| Formula | Space group | Case | Functional | Remark | ΔH_f [eV atom⁻¹] | lab value |
|---|---|---|---|---|---|---|
| monoclinic InAl2Ga3Se5S | Cm, no. 8 | - | DFT-LDA | doubtful: it includes the strain energy of another functional's geometry | -0.61 | - |
| trigonal Ti2CF2 | P-3m1, no. 164 | freestanding sheet, number of layers: 1 | rVV10 | - | -2.27 | - |
| monoclinic Na2GeSe3 | P2_1/c, no. 14 | - | r2SCAN+D3(BJ) | doubtful: it includes the strain energy of another functional's geometry | -0.90 | - |
| rhombohedral Sc4Pd2AgIn | R-3m, no. 166 | - | rev-vdW-DF2 | doubtful: it includes the strain energy of another functional's geometry | -0.62 | - |
| monoclinic Rh2P2SeS | P2_1, no. 4 | - | HSE | - | -0.91 | - |
| Pb8Mg2Te5SSe4 | Amm2 | - | SCAN+rVV10 | doubtful: it includes the strain energy of another functional's geometry | -0.55 | - |
| tetragonal RhNi4 | I4/m, no. 87 | - | r²SCAN | - | 0.00 | - |
| cubic ZnCu | Fd-3m, no. 227 | - | SevenNet-0 (machine-learned potential) | - | -0.06 | ZnCu (Pm-3m): formation enthalpy -23.9 kJ/mol |
| monoclinic Al10AsP7Sb2 | Pm, no. 6 | - | GGA-PBEsol | - | -0.29 | - |
| orthorhombic AgAsSe | Pnma, no. 62 | - | PET-OMAD-S (machine-learned potential) | - | -0.01 | - |
| V2Al3 | P4132 | - | HSE | doubtful: it includes the strain energy of another functional's geometry | -0.21 | - |
| monoclinic BaTa2Se6 | C2/m, no. 12 | - | PET-MAD-S 1.6 (machine-learned potential) | - | -1.07 | - |
| tetragonal VPd5Cu4 | P4/mmm, no. 123 | - | GGA-PBEsol | - | -0.13 | - |
| monoclinic W2O3Br4 | C2/m, no. 12 | - | rev-vdW-DF2 | - | -1.46 | - |
| rhombohedral Sc4HfAl2 | R-3m, no. 166 | - | optB88-vdW | doubtful: it includes the strain energy of another functional's geometry | -0.26 | - |
| hexagonal Zr2N2Se | P6_3/mmc, no. 194 | - | GGA-PBEsol | - | -1.75 | - |
| monoclinic NbVW2O10 | C2, no. 5 | - | r²SCAN | - | -2.43 | - |
| orthorhombic TiNbPd14 | Cmmm, no. 65 | - | r2SCAN+SOC | doubtful: it includes the strain energy of another functional's geometry | -0.35 | - |
| monoclinic W2Mo2NbCrC6 | Cm, no. 8 | - | GGA-PBEsol | doubtful: it relaxed to a cell whose proportions differ from the given one's by over 8% | -0.17 | - |
| CsRb4Br5 | Immm | - | vdW-DF-cx | doubtful: it includes the strain energy of another functional's geometry | -1.99 | - |
| tetragonal Sc2HfZr5N8 | I4/mmm, no. 139 | - | rev-vdW-DF2 | doubtful: it includes the strain energy of another functional's geometry | -2.04 | - |
| monoclinic Zr5NbB4C | C2/m, no. 12 | - | GGA-PBEsol | - | -0.53 | - |
| MnCo4Ge6 | I-42m | - | DFT-LDA | doubtful: it includes the strain energy of another functional's geometry | -0.20 | - |
| tetragonal TaP | I4_1md, no. 109 | - | PET-OMAD-S (machine-learned potential) | - | -1.03 | - |
| tetragonal Ir5CoAl4 | P4/mmm, no. 123 | - | r²SCAN | - | -0.81 | - |
| CoPtCu2 | I4/mmm | - | r²SCAN | - | -0.03 | - |
| orthorhombic MgZnAg4Si2S8 | Amm2, no. 38 | - | HSE | - | -0.66 | - |
| Rh8Al5Ga3 | P1 | - | TM | doubtful: it includes the strain energy of another functional's geometry | -0.82 | - |
| rhombohedral NaCd4P3 | R-3m, no. 166 | - | r2SCAN+D3(BJ)+SOC | doubtful: it includes the strain energy of another functional's geometry | -0.26 | - |
| SrMgSn | Pnma | - | r²SCAN | - | -0.67 | - |
| orthorhombic IrPTe | Pmn2_1, no. 31 | - | r2SCAN+rVV10 | doubtful: it includes the strain energy of another functional's geometry | -0.55 | - |
| trigonal HfTi2Te6 | P-31m, no. 162 | freestanding sheet, number of layers: 1 | r2SCAN+D3(BJ) | - | -0.76 | - |